rhombohedral VTe<sub>2</sub>H (R3m), 2D sheet, layer count 2; r2SCAN+D3(BJ); ionisation energy 5.08 eV
Ba7YAu2Ga2 (I4/mmm), close pair; DFT-HSE06; electronic density of states near the Fermi level (within about 0.4 eV) 0.819 states/eV per atom
InMnVF6 (P312); r2SCAN+rVV10 (remark: doubtful: the run may have ended in a false, metastable or unconverged electronic or spin state); calculated widest gap in the density of states around E<sub>F</sub> 2.266 eV; calculated energy of the lowest unoccupied state relative to the highest occupied state 0.000 eV
monoclinic V<sub>3</sub>Rh<sub>7</sub> (C2/m), (100) face, 13.3 Å thin film; DFT-r2SCAN; electronic density of states near the Fermi level (within about 0.2 eV) 0.855 states/eV per atom
triclinic Rh<sub>2</sub>Co<sub>3</sub>Ru (P-1); DFT-PBEsol; polycrystalline P-wave velocity 6.353 km/s; speed of sound (shear waves, polycrystal) 3.569 km/s; Debye temperature Θ<sub>D</sub> from the average sound velocity 515.8 K
Ta<sub>2</sub>Co<sub>3</sub>Sn, (10-10)-oriented film, approximately 13 Å thick, indexed in the ordered unit cell, with Ir on the outermost Co sites; DFT (LDA); electronic density of states near the Fermi level (within about 0.2 eV) 1.227 states/eV per atom
monoclinic MoReS<sub>3</sub>Te (Pm); rVV10; formation energy -0.47 eV/atom
Ga2Al4N3As3 (P3m1), Se substituting for As (next to 1 Al and 3 Ga), 1 in 9; r2SCAN+SOC; electronic density of states near the Fermi level (within about 0.4 eV) 0.102 states/eV per atom
trigonal SrMgPt<sub>2</sub>Si<sub>2</sub> (P-3m1); OFR2; electronic density of states near the Fermi level (within about 0.4 eV) 0.382 states/eV per atom
rhombohedral MnZn<sub>2</sub>WO<sub>6</sub> (R3), neutral interstitial fluorine atom (F<sub>i</sub>), 40 atoms per supercell; DFT-r2SCAN (remark: not the ground state); total spin magnetic moment of the cell 19 Bohr magnetons; max. atomic spin moment m<sub>s</sub> 4.297 Bohr magnetons
ZrTiMn4, (10-10) film, about 12 Å thick; HSEsol; E<sub>vac</sub> − E<sub>F</sub> 3.62 eV
hexagonal ordered Sn<sub>0.5</sub>Ge<sub>0.5</sub> (P6<sub>3</sub>mc), (10-10) face, 15.0 Å slab, dangling bonds saturated with H; DFT-r2SCAN; ionisation energy 4.50 eV
LaAg3Al (I4mm); r2SCAN+SOC; calculated E<sub>gap</sub> 0.00 eV
monoclinic Ca<sub>3</sub>Sc<sub>2</sub>HfAs<sub>6</sub> (C2/m), (010) face, 11.8 Å thin film; DFT-r2SCAN; surface energy γ 0.81 J/m^2
monoclinic ordered In<sub>0.5</sub>Ga<sub>1.5</sub>NAs (Pm); BEEF-vdW; electronic density of states near the Fermi level (within about 0.4 eV) 0.100 states/eV per atom
trigonal CoAuAgSn<sub>2</sub> (P3m1); DFT-r2SCAN; unit cell dimension a 4.356 Å; cell length c 5.798 Å
Ag2HgSnS3Te (Cm); DFT-r2SCAN; formation energy -0.28 eV/atom
rhombohedral ScFe<sub>2</sub>SnO<sub>6</sub> (R3); LDA+U; electronic density of states near the Fermi level (within about 0.4 eV) 0.025 states/eV per atom; electron spin polarization in an energy window around E<sub>F</sub> -20.02 %; max. atomic spin moment m<sub>s</sub> 4.248 Bohr magnetons
orthorhombic Mg<sub>3</sub>Au<sub>2</sub>In (Pmc2<sub>1</sub>), tin-for-indium substitution (SnIn), sublattice concentration 1/4; PET-OMat-S (machine-learned potential); ΔE<sub>sub</sub> 0.07 eV
trigonal ordered Ta<sub>0.5</sub>Nb<sub>0.5</sub>WSe<sub>4</sub> (P3m1), molybdenum-for-tungsten substitution (MoW) (site 2 of 2), sublattice concentration 1/8; rVV10; electronic density of states near the Fermi level (within about 0.4 eV) 0.404 states/eV per atom
tetragonal RhPt<sub>4</sub>Al<sub>5</sub> (P4/m); r2SCAN+SOC (remark: doubtful: it includes the strain energy of another functional's geometry); formation energy -0.98 eV/atom
NiAs-type SnCu (P63/mmc), Ag substituting for Cu, 1 in 16; DFT-PBEsol; ΔE<sub>sub</sub> 0.26 eV
SrMgNiGa (R3m), (11-20) surface, 4.2 Å film; HSE12s (remark: doubtful); electronic density of states near the Fermi level (within about 0.2 eV) 0.710 states/eV per atom
Ni3Sn (P63/mmc); HSE03; calculated E<sub>gap</sub> 0.00 eV [measured: band gap = 0 eV (metallic, no gap)]